Calculations on the (0001) surface plane of hcp Co (space group P63/mmc) (d_slab = 5.9 Å) with DFT-PBE (remark: doubtful: it includes the strain energy of another functional's geometry) yield a surface formation energy of 2.15 J m⁻². In the lab, Co (β (HCP), P63/mmc) shows a mean surface energy of 2.1 J/m².
Calculations on the (001) surface plane of D0a Cu3Al (d_slab = 13.7 Å) with DFT (LDA) yield a DOS within ~0.2 eV of EF of 0.301 states/eV per atom.
With DFT (r2SCAN), we obtain for Si replacing Al (site 1 of 3) in ordered Ga0.25Al0.75N (space group Pm) (on 1 of 12 sublattice sites) a substitutional energy of 3.40 eV.
Calculations on TiO2(B) with DFT-PBE yield a lattice parameter along the a axis of 12.27 Å, a lattice constant b of 3.755 Å, a c lattice constant of 6.625 Å, a ρ of 3.634 g cm⁻³, an average nearest-neighbour interatomic distance of 1.861 Å and a conventional unit-cell parameter β of 107.0 °. As measured, it has a = 12.197, b = 3.754, c = 6.535 Å (on the paper's own axes) and a density of 3.73 g/cm³ (TiO2(B), monoclinic).
Calculations on the (100) surface plane of CaCoNiAs2 (space group I-4m2) (d_slab = 4.0 Å) with DFT-PBEsol yield a DOS within ~0.2 eV of EF of 0.646 states/eV per atom and a largest on-site spin moment of 0.000 μB.
With DFT-PBE, we obtain for MnP-type PtGe a lattice parameter along the a axis of 5.830 Å, a lattice constant b of 3.742 Å, a c lattice constant of 6.185 Å, a ρ of 13.18 g cm⁻³, an average nearest-neighbour interatomic distance of 2.512 Å and a shortest interatomic contact of 2.512 Å. Experiment gives PtGe (Pnma) a = 5.732, b = 3.701, c = 6.088 Å (diffraction, on the paper's own axes).
Calculations on the (11-20) surface of ZnSnAs2 (space group P3m1) (6.3 Å film) with DFT-PBE yield a surface formation energy of 0.47 J m⁻².
With PBE+D3(BJ), we obtain for the (010) surface plane of NaBiS2 (space group Fdd2) (d_slab = 8.8 Å) (remark: doubtful: it includes the strain energy of another functional's geometry) a surface formation energy of 0.45 J m⁻².
Calculations on Bi replacing Ir in rutile-type IrO2 (on 1 of 8 sublattice sites) with DFT-PBE (remark: doubtful: it includes the strain energy of another functional's geometry) yield a substitutional energy of 1.14 eV.
With hybrid DFT (HSE06), we obtain for the (11-20) surface plane of ordered Cd0.5Zn0.5S (space group R3m) (d_slab = 5.9 Å) a calculated Eg (direct) of 3.155 eV.
With rev-vdW-DF2, we obtain for Cu2WS2Se2 (space group Fmm2) a calculated E_gap of 1.18 eV.
With DFT (LDA), we obtain for cubic KMnF3 (remark: not the ground state) a calculated largest energy gap near the Fermi level of 1.114 eV and a calculated ε(lowest unoccupied) − ε(highest occupied) of 1.114 eV.
With DFT-PBE, we obtain for Ti replacing W in tetragonal WSi2 (doped at 1 in 9, biaxially strained by +2% in the (001) plane) (remark: doubtful: it includes the strain energy of another functional's geometry) a substitutional energy of -0.43 eV.
Calculations on WTeMo2O12 (space group I4mm) with DFT-PBE yield a formation energy per atom of -1.69 eV per atom.
Calculations on the (110) surface plane of Li2AuGa (space group F-43m) (d_slab = 6.5 Å) with DFT-PBEsol yield a work function Φ of 3.77 eV.
With DFT (r2SCAN), we obtain for CrReO4 (space group P-43m) a K0 of 88 GPa.
With r2SCAN+D3(BJ)-ATM, we obtain for L10 PdPt (space group P4/mmm) (remark: doubtful) a DOS within ~0.4 eV of EF of 1.461 states/eV per atom.
With rev-vdW-DF2, we obtain for an isolated sheet of BiI3-type VBr3 (1-layer-thick film) a net magnetic moment μ of 0.50 μB/atom.
With DFT-PBE, we obtain for δ3-MoN a DOS within ~0.4 eV of EF of 0.395 states/eV per atom.
Calculations on CaMg3Se4 (space group Pm-3m) with DFT (LDA) yield a K0 of 64 GPa.
Calculations on Rb2SnBr2I4 (space group Imm2) with DFT-PBE yield an average volume per atom of 43.8 A^3/atom.
With GFN1-xTB (tight binding), we obtain for B replacing Si (next to 3 Ge and 1 Si) in ordered Si0.5Ge0.5 (space group R3m) (in-plane biaxial strain of +2.4%, (0001) orientation (pseudocubic {111}), 1-in-16 substitution) a calculated largest energy gap near the Fermi level of 0.235 eV and a calculated ε(lowest unoccupied) − ε(highest occupied) of 0.000 eV. Experimentally, Si0.5Ge0.5 (alloy, amorphous) has an optical gap of 1.45 eV (film, hydrogenated a-Si,Ge:H, about 50 at.% Ge, glow discharge, Tauc plot).
Calculations on an isolated sheet of Bi2InSbTe3Se3 (space group Cm) (2-layer-thick film) with DFT (LDA) yield a calculated Eg (direct) of 0.576 eV.
With vdW-DF, we obtain for the (001) surface plane of FeCoNi (space group P2/m) (d_slab = 12.2 Å) a work function Φ of 4.66 eV.